Ba(C6H4O2N)(NO3) (P-1): calculated and measured properties

Volume: calculated: r²SCAN+rVV10 11.32 Å³/atom | experiment: 11.75 Å³/atom (295 K, diffraction)